Computed values

Fe1 Nb1 Os1 Sb2 Ta1 in Pmm2, orthorhombic by r2SCAN meta-GGA => cell volume per atom 18.6 Å3/atom
C1 Hf2 N1 in R-3m, rhombohedral by r2SCAN meta-GGA => density ρ 13.20 g cm⁻³, E_compound − E_competing phases 9 meV atom⁻¹, cohesive energy (E_coh) 7.90 eV atom⁻¹, total DOS at the Fermi energy 0.22 per eV per atom
sulvanite Cu3VS4 by r2SCAN meta-GGA => cell volume per atom 19.4 Å3/atom; vs measured: volume = 19.59 Å³/atom (diffraction)
Cu2 O8 Ti3 in C2/m, monoclinic, start: r²SCAN by G₀W₀@r2SCAN => r2SCAN+G0W0 band gap 2.39 eV, smallest same-spin direct gap from G0W0 on top of r²SCAN 2.49 eV, exchange splitting of the conduction band minimum from G0W0 on top of r2SCAN 0.00 eV, VBM spin splitting from G0W0 with an r2SCAN starting point 0.00 eV
Fe1 Li2 O4 Rh1 in Imma, orthorhombic by r2SCAN+U => net spin moment 0.00 μB per atom
Cs2 S1 Te2 in Cc, monoclinic by r2SCAN+rVV10 => maximum acousto-optic figure of merit M_2 for longitudinal waves 3274.83 10⁻¹⁵ s³/kg, max. Brillouin FOM (n⁷p²/ρv) 16091.7 10⁻⁹ m² s/kg, orientation-averaged dn/dp 167.99 10⁻³ per GPa, highest photoelastic stress coefficient 271.8 per TPa
B2 Be1 N2 O1 in Cmc2_1, orthorhombic by r2SCAN meta-GGA => incompressibility 312 GPa
Cs2 Ge2 Te5 in C2/c, monoclinic by r2SCAN+rVV10 => cell volume per atom 41.9 Å3/atom
O6 Pt2 Ti1 in P2_12_12, orthorhombic by r2SCAN+U => r2SCAN+U BTE 4ph share of heat-carrying phonon scattering at T = 300 K 3.2 %, ratio of lattice thermal conductivity to linear thermal expansion coefficient at 300 K (r2SCAN+U) 3.75 MW/m
NaTiWCo2As3 in P3m1, (10-13) surface, no spin by r2SCAN meta-GGA (remark: may be polar) => E_surf 1.47 J m-2
K1 Mg1 O4 P1 in P2_1, monoclinic by r2SCAN meta-GGA (remark: without LO-TO splitting) => ω_max(Γ) 1127 cm⁻¹
B2 Mg1 O6 Si1 in R-3, rhombohedral, (10-14) surface plane by r2SCAN meta-GGA => E_surf 0.96 J m-2
Br1 Dy1 S1 in Pmmn, orthorhombic by an independent-particle absorption spectrum (r2SCAN+rVV10, shifted to HSE06's gap) (remark: 4f levels left out) => theoretical optical absorption edge minus bandgap 0.48 eV, refractive-index anisotropy at 589 nm 0.153, refractive index at a wavelength of 589 nm 2.21
O3 Sr1 Ti1 in R-3c, rhombohedral, (10-14) surface plane by r2SCAN meta-GGA => E_surf 1.18 J m-2
Ir1 O6 V2 in P2_1/c, monoclinic, double counting: following, bands: r2scan, kelvin: 600 by r2SCAN+DMFT at 600 K, paramagnetic, with an assumed rate for phonons => DMFT-calculated specific electrical resistance at 600 K 779 μΩ·cm
Au1 Sb1 Sr2 in Fm-3m, cubic, temperature: 300, bands: hse06, carriers: electrons, doping: 19 by perturbation theory (r2SCAN) => electronic contribution to the dielectric constant as entered in AMSET 18.6